Simulation summary

ScBi2SbS6 [P1], +1.2% uniaxial strain along [001] / LDA / calculated min. direct gap: 1.647 eV
ordered Mg0.5Zn0.5O [Cmmm, no. 65] / revPBE0 / calculated min. direct gap: 4.552 eV; vs expt.: Mg0.5Zn0.5O (alloy, P63mc): band gap 4.5 eV (film)